Calculated properties

Formula & Space group & System & Theory & Remark & Highest phonon wavenumber at q = 0 (without LO–TO splitting) [cm^-1] & expt. \\
\hline
C15 NbCr$_2$ & Fd-3m & - & PBEsol & without LO-TO splitting & 416 & - \\
Nb4Cr & I4/m & - & PBEsol & without LO-TO splitting & 239 & - \\
Sc3Pd2Zn3Si & P-62m & - & PET-OMAD-S (machine-learned potential) & without LO-TO splitting & 280 & - \\
BaLaNO & R3m & - & HSE06 & without LO-TO splitting & 459 & - \\
In$_2$AlGaB$_2$As$_6$ & P1 & - & PBEsol & without LO-TO splitting & 613 & - \\
C$_2$H$_3$AgClN & P2$_1$/m & - & r2SCAN+D3(BJ) & without LO-TO splitting & 3118 & - \\
Sc$_2$SSe$_2$ & Immm & - & PBEsol & without LO-TO splitting & 294 & - \\
BaCaBiTaO$_6$ & Cm & - & SevenNet-0 (machine-learned potential) & without LO-TO splitting & 727 & - \\
ScGe$_2$SbSe$_5$ & P3m1 & - & r2SCAN+rVV10 & without LO-TO splitting & 285 & - \\
CuO & P4$_2$/mmc & - & CHGNet 0.3.0 (machine-learned potential) & without LO-TO splitting & 409 & CuO (monoclinic tenorite, C2/c): highest zone-centre phonon 633.5 cm⁻¹ (powder, in situ Raman) \\
Li3ClI2 & Imm2 & -1.5% biaxial strain in the (001) plane & r²SCAN & without LO-TO splitting & 362 & - \\
CoMn$_2$Ni & P4/mmm & at the lattice parameters of CoPt$_2$Ni & HISS & doubtful: a control may not isolate what it is meant to, or may not be quite as described; without LO-TO splitting & 277 & - \\
Cs2HgCl & Cmcm & - & r²SCAN & without LO-TO splitting & 118 & - \\
V8Au & I4/mmm & - & r²SCAN & without LO-TO splitting & 343 & - \\
gray tin (Sn) & - & - & LDA & without LO-TO splitting & 193 & Sn (alpha (diamond cubic), Fd-3m): highest zone-centre phonon 196.7 cm⁻¹ (film, 300 K, Raman mapping) \\
Ba$_4$PCl$_5$ & Immm & - & r²SCAN & without LO-TO splitting & 224 & - \\
BaCaZnSn & F-43m & - & PET-OMat-S (machine-learned potential) & without LO-TO splitting & 120 & - \\
Al3As2Bi & Imm2 & on the lattice of Al3As2Sb & PBEsol & without LO-TO splitting & 362 & - \\
LiZnSH & R-3m & - & r²SCAN & without LO-TO splitting & 1674 & - \\
Ta$_8$MnMo & P-1 & at p = 7.5 GPa & r²SCAN & without LO-TO splitting & 258 & - \\
NbIr$_3$ & Pm-3m & uniaxial strain ε = +2% along [111] & HSE06 & without LO-TO splitting & 189 & - \\
In3Ga2B2As7 & R3m & - & GFN1-xTB (tight binding) & without LO-TO splitting & 609 & - \\
FeB-type MnB & Pnma & +2% biaxial strain in the (100) plane, other dimensions held & r²SCAN & without LO-TO splitting & 722 & - \\
CaAg$_2$Se$_2$ & P-3m1 & - & LDA & without LO-TO splitting & 196 & - \\
gamma′-Pt$_3$Al & - & biaxial ε$_∥$ = -2.4%, (001) plane & MEAM (force field) & without LO-TO splitting & 384 & - \\
Zr$_3$Pt$_6$Fe$_2$Co & C2/m & - & r²SCAN & doubtful: the result may have an error that comes from the set-up or the analysis; without LO-TO splitting & 224 & - \\
ordered Mg$_{0.25}$Zn$_{0.75}$Te & R3m & - & r²SCAN & without LO-TO splitting & 283 & - \\
half-Heusler HfCoBi & - & - & LDA & without LO-TO splitting & 227 & - \\
TiWC & Pmn2$_1$ & - & PET-OMAD-S (machine-learned potential) & without LO-TO splitting & 699 & - \\
Sc2B & R-3m & on the lattice of Y2B & HSE06 & without LO-TO splitting & 427 & - \\
ordered PbS$_{0.5}$Se$_{0.5}$ & I-42d & - & LDA & without LO-TO splitting & 190 & - \\
W$_5$Fe & P4/mmm & - & HSE06 & without LO-TO splitting & 273 & - \\